{"formula": "YWN3", "sg": "C2/c", "case": "at 7.5 GPa", "xc": "r2SCAN meta-GGA", "atomic volume [Å3/atom]": 13.7}
{"formula": "Cr1 In1 Pd6", "sg": "No. 123", "case": "uniaxially strained by +1% along [100]", "xc": "CHGNet 0.3.0 (machine-learned potential)", "atomic volume [Å3/atom]": 15.7}
{"formula": "Ca1 Ge2 Rh3", "sg": "No. 191", "xc": "DFT (PBEsol)", "atomic volume [Å3/atom]": 16.8}
{"formula": "cubic BaZrO₃", "sg": "No. 221", "xc": "HISS", "atomic volume [Å3/atom]": 14.6, "measured": "volume 14.73 Å³/atom (diffraction)"}
{"formula": "Au1 Mg1 P1", "sg": "No. 194", "xc": "SCAN", "atomic volume [Å3/atom]": 17.8}
{"formula": "Ge1 Mn2", "sg": "No. 189", "xc": "MACE-MPA-0 (machine-learned potential)", "remark": "doubtful: it relaxed to a cell whose proportions differ from the given one's by over 8%", "atomic volume [Å3/atom]": 13.6}
{"formula": "In1 P1 Pd2 Zr2", "sg": "No. 122", "case": "(100)-plane biaxial strain: +2.25%", "xc": "r2SCAN meta-GGA", "atomic volume [Å3/atom]": 20.3}
{"formula": "Be2 F8 K2 Sr1", "sg": "No. 166", "xc": "DFT (PBEsol)", "atomic volume [Å3/atom]": 13.2}
{"formula": "Cu2 Ge1 Mn1 S4", "sg": "No. 121", "case": "(001)-plane biaxial strain: -1%", "xc": "SevenNet-0 (machine-learned potential)", "atomic volume [Å3/atom]": 19.2}
{"formula": "Ta1 W7", "sg": "No. 71", "xc": "PET-MAD-S 1.6 (machine-learned potential)", "atomic volume [Å3/atom]": 16.2}
{"formula": "Ag4 Sn1", "sg": "No. 12", "case": "(100)-plane biaxial strain: +1.2%", "xc": "GAM", "atomic volume [Å3/atom]": 20.1}
{"formula": "Ba1 Cu1 F1 Se1", "sg": "No. 129", "xc": "DFT-LDA", "atomic volume [Å3/atom]": 19.0}